DFT results

Calculations on a neutral C vacancy (site 1 of 2) in Ti8C3N2 (space group C2/m) (26-atom cell, from the pure elements) with HSE06 (remark: doubtful: it includes the strain energy of another functional's geometry) yield a formation energy E_f of 2.78 eV. Calculations on Na5SbO5 (space group C2/m, No. 12) with AM05 yield a calculated band-gap energy of 1.83 eV. With r2SCAN, we obtain for a S_{O} center (site 4 of 8) in Ti4LaCa3O12 (space group Pm, No. 6) (substituted fraction x = 1/24) a lattice parameter a of 5.454 Å, a b lattice parameter of 7.981 Å, a lattice constant c of 5.449 Å, a doped-site bond distance d_avg, averaged over the 2 nearest neighbours of 2.284 Å and a relative change in volume per atom of 3.416 %. With TPSSh, we obtain for a Se_{Zn} center in ZnAg2SiO4 (space group Pc, No. 7) (substituted fraction x = 1/4) a calculated largest eigenvalue gap in the neighborhood of the Fermi level of 1.512 eV and a calculated E_gap (HOMO-LUMO) of 1.512 eV. With PBEsol, we obtain for a V_{Si} (q = 0) center in palladium silicide (space group P4/nmm, No. 129) (supercell size: 24 atoms) an electronic density of states near the Fermi level (within about 0.4 eV) of 0.307 states/eV per atom. With HISS, we obtain for a Ni2Co7Ir(100) slab (space group C2/m, No. 12) (slab thickness = 18.7 Å) an electronic density of states near the Fermi level (within about 0.2 eV) of 0.227 states/eV per atom, a spin polarization around the Fermi energy of -0.31 % and a maximum local spin moment of 2.235 μB. Experimentally, undoped Li2O (Fm-3m) has a band gap of 8.0 eV. Calculations on a Cd_{Li} center (3-fold site) in anticotunnite lithia (substituted fraction x = 1/32) with M08-SO (remark: doubtful) yield a calculated largest eigenvalue gap in the neighborhood of the Fermi level of 3.926 eV. Calculations on a NbTiGe(10-10) slab (space group P-62m, No. 189) (slab thickness = 17.8 Å) with r2SCAN yield an electron work function of 4.18 eV. With PET-OMat-S (machine-learned potential), we obtain for a Cu_{Au} center in AuCo2Sc5 (space group Fmmm, No. 69) (substituted fraction x = 1/4) a substitutional energy of 1.52 eV. Calculations on Au6Mg4CaBa (space group I4/mmm, No. 139) with PBEsol yield an electronic density of states near the Fermi level (within about 0.4 eV) of 0.404 states/eV per atom, an ω_max(Γ) of the simulation cell of 247.9 cm⁻¹ and an E_mix (ref. CaMg2Au3 and BaMg2Au3, both P4/mmm) of 26.63 meV per atom. With HSE06, we obtain for a (100) film of Pt2ZnGa2 (about 14 Å thick (on the ordered crystal's own axes)) an electron work function of 4.91 eV. With r2SCAN+SOC, we obtain for TaHf4N4 (space group I4/m, No. 87) an average volume per atom of 12.5 Å³/atom.